{"formula": "TbInSiO5", "sg": "C2/c", "xc": "r²SCAN", "volume [Å³/atom]": 12.3}
{"formula": "Fe3Ir4Ga", "sg": "Im-3m", "xc": "r²SCAN", "volume [Å³/atom]": 13.5}
{"formula": "LiInPo2", "sg": "P-4m2", "xc": "r2SCAN+rVV10", "volume [Å³/atom]": 35.2}
{"formula": "Sr3Y2Sb4", "sg": "R3", "xc": "r²SCAN", "volume [Å³/atom]": 33.4}
{"formula": "ZnSnSe2", "sg": "Pmn21", "xc": "r2SCAN+rVV10", "volume [Å³/atom]": 25.1}
{"formula": "Sn3Se5", "sg": "R-3m", "xc": "r2SCAN+rVV10", "volume [Å³/atom]": 26.1}
{"formula": "Ti3Mn4GaH", "sg": "P4/mmm", "xc": "r²SCAN", "volume [Å³/atom]": 13.2}
{"formula": "Pd3Se2", "sg": "R32", "xc": "r²SCAN", "volume [Å³/atom]": 18.9}
{"formula": "Zr3MoN5", "sg": "Pnma", "xc": "r²SCAN", "volume [Å³/atom]": 11.7}
{"formula": "YFeSi", "sg": "Pnma", "xc": "PBEsol", "volume [Å³/atom]": 16.1}
{"formula": "BaTiS3", "sg": "Pnma", "experiment": "BaTiS3 (P63/mmc): volume 22.92 Å³/atom (diffraction)", "xc": "r2SCANh", "volume [Å³/atom]": 23.6}
{"formula": "Hf2Nb2C3", "sg": "C2/m", "xc": "r²SCAN", "volume [Å³/atom]": 13.4}